Gd$_3$O$_7$Ta [Cmcm] | r²SCAN | formation enthalpy: -3.62 eV per atom
BaCdS2 [Pnma], (101) surface | r2SCAN+rVV10 | ionization energy: 4.86 eV
Nowotny–Juza lithium zinc nitride | r²SCAN | modulus of elasticity in shear: 95 GPa | elastic modulus (E): 229 GPa
defect chalcopyrite manganese thiogallate | r2SCAN+DMFT at 600 K, paramagnetic | largest single-axis instantaneous local moment from dynamical mean-field theory: 4.77 μ_B | largest long-lived local moment along one axis in paramagnetic DMFT: 4.74 μ_B | PM-phase electronic gap within DMFT: 2.97 eV [experiment: band gap = 3.47 eV (single crystal, in the basal plane, spectroscopic ellipsometry)]
Gd$_3$MnO$_7$ [Cmcm] | r²SCAN | formation enthalpy: -3.08 eV per atom
AsCu$_3$Se$_4$ [Pmn2$_1$] | r²SCAN | calculated band-gap energy: 0.00 eV [experiment: AsCu3Se4 (I-42m): band gap = 0.88 eV (298 K)]
Hg2GeSiAs4 [I-4] | HSE06 | calculated minimum direct band gap: 0.08 eV
B$_3$FeRh$_{10}$ [Fm$\bar{3}$m] | r²SCAN | modulus of elasticity in shear: 78 GPa | elastic modulus (E): 212 GPa
Ba$_3$O$_6$Sc$_2$(001) slab [I4/mmm] | r²SCAN | γ$_{surf}$: 0.56 J/m^2
N$_5$OTi$_6$ [C2/m] | PBEsol+DMFT at 600 K, paramagnetic | DMFT mass enhancement 1/Z: 1.23 | Sommerfeld parameter γ per f.u. in dynamical mean-field theory (DMFT): 16.5 mJ/(mol K²) | equal-time local moment from DMFT: 1.445 μ_B | long-lived local magnetic moment (DMFT): 0.13 μ_B | band gap of the paramagnetic state from DMFT: 0.0 eV
AuPd$_2$Ti$_2$ [Cmcm] | r²SCAN | magnetization M: 0.00 μB/atom
Na$_2$O$_7$Sb$_4$ [C2/c] | r²SCAN | ρ: 4.49 g/cm^3 | formation energy ΔE$_{cp}$ relative to the most competing phases: -11 meV per atom | E$_{coh}$: 4.05 eV per atom [experiment: density = 4.58 g/cm³]
alpha-O$_4$Sr$_2$V | r²SCAN (remark: the magnetic order is undecided) | magnetization M: 0.14 μB/atom
fluorite-type AuGa$_2$ | the relaxation of a second structure type (r2SCAN) | calculated E$_g$^KS(rutile phase) − E$_g$^KS(initial phase): 0.00 eV | relative change in volume on going to the rutile phase: 16.7 %
AgAlCdTe$_3$ [C222$_1$] | HSE06 | calculated minimum direct band gap: 1.87 eV
InSiS3 [P1] | r²SCAN | compression modulus: 23 GPa